| Crystal | Symmetry | System | measured | Functional | Remark | Result |
|---|---|---|---|---|---|---|
| Be2GeSiAs4 | I-4 | - | - | BLYP | - | hole mass (harmonic mean over directions) 0.212 m_e |
| YNiGe | P4/nmm, tetragonal | - | - | HSE06 | - | density of states within about 0.2 eV of the Fermi level 0.597 states/eV per atom |
| Cu2MnSiSe4 | I-42m, tetragonal | - | - | LDA | - | elastic constant C44 33.86 GPa; largest spin moment on one atom 4.521 μB; Poisson's ratio (Hill average) 0.351; longitudinal speed of sound in a polycrystal 4.599 km/s; transverse speed of sound in a polycrystal 2.204 km/s; elastic Debye temperature 269.0 K |
| SrCaC2O6 | R-3, rhombohedral | - | - | r2SCAN | - | formation energy -2.45 eV/atom |
| V4SnC2Se | P-6m2, hexagonal | - | - | r2SCAN | - | density of states within about 0.2 eV of the Fermi level 0.681 states/eV per atom |
| Zr3SiSe | Cmcm, orthorhombic | +1.6% biaxial strain in the (001) plane | - | r2SCAN | - | calculated band gap 0.00 eV |
| RuCu4 | I4/mmm | - | - | SG4 | - | calculated band gap 0.00 eV |
| FeAlO4 | P2_1/c, monoclinic | - | - | HSE06 | not the ground state | volume 8.9 Å³/atom |
| In3Al2P4Sb | R3m, rhombohedral | on the lattice of In3Al2As4Sb | - | r2SCAN | - | calculated band gap 0.00 eV |
| SiPdGe | P-62m, hexagonal | - | - | PBEsol | - | formation energy -0.04 eV/atom |
| Sc2TiSnO7 | Cm, monoclinic | - | - | PBEsol | - | formation energy -2.90 eV/atom |
| ZrPtPd2 | P4/mmm, tetragonal | - | - | HSEsol+SOC | - | volume 15.5 Å³/atom |
| AgGaSe2O8 | C2/m, monoclinic | -1% biaxial strain in the (001) plane | - | r2SCAN | - | lowest optical phonon at the zone centre (negative if imaginary) 48.36 cm⁻¹; mean electronic relative permittivity 3.306; long-wavelength refractive index (mean over directions) 1.818 |
| BaCu2HfS4 | I222, orthorhombic | +2.4% uniaxial strain along [100], other dimensions held | - | r2SCAN | - | static dielectric constant 13.2 |
| TlCdBiCl6 | P312 | - | - | LDA | doubtful | hole mass (harmonic mean over directions) 1.005 m_e |
| Li2MgCdBiSb | Pmm2, orthorhombic | +1.8% shear strain between [001] and [100] | - | PBEsol | without LO-TO splitting | highest zone-center phonon frequency 310 cm-1 |
| NiSiO3 | R3c, rhombohedral | - | - | HSE06 | - | formation energy -2.13 eV/atom |
| Na2Pb2S3 | C2/m, monoclinic | - | - | LDA | without LO-TO splitting | highest zone-center phonon frequency 274 cm-1 |
| ScBi2S4Br | C2/m | - | - | HSE06 | - | calculated smallest direct gap 2.826 eV |
| In2Ga3AsBi4 | R3m | - | - | HSE06 | - | formation energy -0.05 eV/atom |
| Na3AsS4 | Pmn2_1, orthorhombic | - | - | r2SCAN+D3(BJ)-ATM | - | calculated band gap 2.67 eV |
| K2CuF2Br2 | C2/m | - | - | r2SCAN+rVV10 | - | volume 21.8 Å³/atom |
| CaC2N2Se2 | C2/c, monoclinic | +3.6% uniaxial strain along [010] | - | HSE06 | without LO-TO splitting | highest zone-center phonon frequency 2123 cm-1 |
| LaCo2Sn2B | P4/mmm, tetragonal | - | - | PBEsol | doubtful: it relaxed to a cell whose proportions differ from the given one's by over 8% | formation energy -0.34 eV/atom |
| GaNbO4 | Cmcm, orthorhombic | - | GaNbO4 (C2): volume = 12.59 Å³/atom (diffraction) | PBEsol | - | volume 12.5 Å³/atom |
| MgCdSSe | P3m1, trigonal | -1.5% biaxial strain in the (0001) plane | - | PBEsol+D3 | - | volume 24.4 Å³/atom |
| SrPd3PtAg | R3m, rhombohedral | - | - | PBEsol | - | volume 17.9 Å³/atom |
| Sr2Ge | Fm-3m, cubic | -0.5% uniaxial strain along [111] | - | HSE06 | - | calculated smallest direct gap 0.755 eV |
| CuAgAl2Se4 | I-4, tetragonal | - | - | r2SCAN | - | volume 23.0 Å³/atom |
| Cu3TaS2Te2 | Cmm2, orthorhombic | +1.5% uniaxial strain along [010] | - | HISS+SOC | - | calculated band gap 2.04 eV |
| GaN | P4_2/mnm, tetragonal | - | GaN (P63mc): formation enthalpy = -160 kJ/mol (298 K, thermochemical tables) | RPA@r2SCAN | - | formation energy -0.58 eV/atom |
| KVCl6 | F-43m, cubic | - | - | PBEsol | - | shear modulus (Hill average) 3.05 GPa; Young's modulus (Hill average) 8.26 GPa; elastic constant C11 11.67 GPa; elastic constant C12 8.39 GPa; elastic constant C44 4.60 GPa |